First-principles data

rhombohedral NbLiO₃ [R3c], +1.6% strain along [0001], no Poisson relaxation | HSE06@PBE | calculated bandgap energy: 5.42 eV [expt.: unstrained NbLiO3 (R3c): optical gap 3.81 eV (optical absorption)]
Ga₅InAs₅Sb [P3m1], under biaxial strain of -2.4% in the (0001) plane | GFN1-xTB (tight binding) | cell volume per atom: 24.2 Å^3/atom
MoS₂, isolated sheet, lattice fixed to that of MoSe₂ | LDA | lowest Γ-point phonon frequency excluding acoustic modes (imaginary reported as negative): 276.5 1/cm
MgBaS₂ [R-3m] | GGA-PBE | cell volume per atom: 25.0 Å^3/atom
BiBa₄AsSb₂O₁₂ [I4/mmm], uniaxial strain ε = +2% along [001] | PET-MAD-S 1.6 (machine-learned potential) | cell volume per atom: 15.1 Å^3/atom
Al₂Ga₄P₅As [Pmm2], uniaxial strain ε = -0.5% along [010] | PET-OMAD-S (machine-learned potential) | energy relative to the unstrained structure: 0.184 meV/atom | σ (uniaxial, tension positive): -0.574 GPa
LiNaO₈Cl₂ [Amm2], under biaxial strain of +1.2% in the (100) plane | PBE+D3 | calculated direct band gap: 5.579 eV
PbSnGe₂ [R3m] | vdW-DF2 | lowest Γ-point phonon frequency excluding acoustic modes (imaginary reported as negative): 25.31 1/cm
GaInCu₂O₄ [P-3m1], uniaxial strain ε = +1% along [0001] | MACE-MPA-0 (machine-learned potential) | cell volume per atom: 13.0 Å^3/atom
CaAs₂O₆ [P-31m] | PET-OMat-S (machine-learned potential) | elastic stiffness constant C44: 42.16 GPa | Poisson's ratio (Hill): 0.278 | longitudinal wave velocity of the polycrystalline aggregate: 6.702 km s⁻¹ | transverse elastic wave velocity in the polycrystal: 3.719 km s⁻¹ | Debye temperature (elastic): 538.8 K
SnSi₂O₆ [C2], uniaxial strain ε = +1.5% along [100] | GGA-PBEsol | maximum first-shell bond length around oxygen: 1.637 Å | average transverse strain: -0.394 %
ScVLi₂O₄ [P2/m] | SevenNet-0 (machine-learned potential) | lowest Γ-point phonon frequency excluding acoustic modes (imaginary reported as negative): -34.53 1/cm